First-principles data

compound; space group; system; lab value; method; remark; volume per atom [Å3/atom]
Ni₃Rb₂S₄; Fmmm; -; -; DFT (PBEsol); -; 22
Cu₃Ni₂; R3̄m; -; -; EAM (force field); -; 11
Na₂O; Pn3̄m; P = 2 GPa; Na2O (Fm-3m) at ambient pressure: volume = 14.25 Å³/atom (diffraction); DFT (r2SCAN); -; 20
TiZrLaNaO₆; P2/m; -; -; MACE-MPA-0 (machine-learned potential); -; 13
CuCoW; P3₁12; -; -; BLYP; -; 13
LuNbS4; I-4m2; at 3 GPa; -; DFT (PBE); -; 22
NbHf₂Sc; Pmm2; -; -; SevenNet-0 (machine-learned potential); doubtful: it relaxed to a cell whose proportions differ from the given one's by over 8%; 22
ScYSi₂O₇; C2; +2% (010) biaxial strain; -; DFT (PBEsol); -; 12
SnSiGe₂; P3m1; [112̄0] axis strained uniaxially by +2.4%; -; DFT (PBE); -; 26
CsKH6PbO6; R3; -; -; DFT (PBE); -; 13
InSbSeTe₂; Imm2; +1.2% (001) biaxial strain; -; DFT (PBEsol); -; 29
CuCaS₂; P4/mmm; -; -; MACE-MPA-0 (machine-learned potential); -; 20
AlInO₃; P6₃/mmc; -; -; SevenNet-0 (machine-learned potential); -; 11
SnO; Fm3̄m; -; SnO (P4/nmm): volume = 17.48 Å³/atom (diffraction); PBEsol+U; -; 16
TiHf₂S₆; Immm; -; -; MACE-MPA-0 (machine-learned potential); doubtful: it relaxed to a cell whose proportions differ from the given one's by over 8%; 19
BaSrZr2O6; P4/mmm; +1.2% biaxial strain in the (001) plane; -; DFT (PBEsol); -; 15